[PET-OMat-S (machine-learned potential)] calcium aluminum silicide CaAl2Si2 (P4mm): elastic constant C11 = 81.05 GPa, elastic constant C12 = 28.42 GPa, elastic constant C13 = 29.13 GPa, elastic constant C33 = 70.88 GPa, elastic constant C44 = -11.00 GPa
[GGA-PBEsol] TaW4N5 (R-3m), at 8 GPa: lattice constant a = 3.180 Å, lattice constant c = 33.97 Å, density = 16.51 g/cm³, mean distance to the nearest neighbour = 2.149 Å, mean distance from the W site to its 6 nearest neighbours = 2.151 Å
[r²SCAN] barium strontium zirconium oxide BaSrZr2O6 (P4/mmm), (001) biaxial strain, ε = +1.2%: volume = 15 Å³/atom
[r²SCAN] lanthanum lutetium titanium oxide LaLuTi2O6 (I-42m): volume = 12 Å³/atom
[rev-vdW-DF2] cadmium tin oxide CdSnO2 (P4/nmm), pressure: 2 GPa: hole mass (harmonic mean over directions) = 0.764 m_e
[HSE06] chromium diiodide (P2_1): largest spin moment on one atom = 3.798 μB [measured: CrI2 (Cmc21): ordered moment 2.95 μB (for Cr, 8 K, time-of-flight neutron powder diffraction)]
[MACE-MPA-0 (machine-learned potential)] GeHfO3 (Amm2): volume = 14 Å³/atom
[r²SCAN] In2TeSe, sheet, +1.5% biaxial strain in its plane: calculated smallest direct gap = 1.529 eV
[PBE+U] double perovskite Ho2NiRuO6: lattice constant a = 5.270 Å, lattice constant b = 5.714 Å, lattice constant c = 9.238 Å, β of the conventional cell = 124.8 °
[GGA-PBE] tantalum titanium nitride TaTi4N5 (P-6m2): density of states within about 0.2 eV of the Fermi level = 0.572 states/eV per atom, spin polarisation near the Fermi level = 16.55 %, largest spin moment on one atom = 0.547 μB
[PET-OMAD-S (machine-learned potential)] scandium indium gallium nitride ScInGaN3 (Cm), (100) biaxial strain, ε = +1.6%: energy relative to the unstrained cell = 5.189 meV/atom, mean in-plane stress, positive in tension = 3.753 GPa
[GGA-PBEsol] HfGeO4 (Cmmm): electron effective mass = 0.34 m_e
[LDA (VWN)] 1T-tin(IV) selenide, uniaxial [0001] strain of -2.25%, laterally clamped (remark: doubtful: the gap is so narrow that the bands may be crossed or inverted): calculated smallest direct gap = 0.489 eV [measured: unstrained SnSe2 (CdI2 type (C6), P-3m1): smallest direct gap 1.62 eV (direct transition, optical absorption)]
[GGA-PBE] SnC2O6 (C222): hole mass (harmonic mean over directions) = 2.462 m_e
[GGA-PBE] magnesium zinc oxide MgZnO2 (P3m1), ordered P3m1 structure with 12% unlike-atom pairs: volume = 12 Å³/atom
[GW (G0W0@PBE)] matlockite (PbFCl) (P4/nmm), at 6 GPa: calculated smallest direct gap = 5.422 eV [measured: PbFCl (P4/nmm) at ambient pressure: band gap 5.2 eV (single crystal, reflection spectroscopy)]